[r²SCAN+rVV10] MgCO3 in Pnma, no. 62: volume = 9.4 Å³/atom [experimental value: MgCO3 (R-3c): volume 9.30 Å³/atom (diffraction)]
[DFT-r2SCAN] TlBa2InO5(011) surface in Ima2, no. 46: surface energy = 0.94 J/m2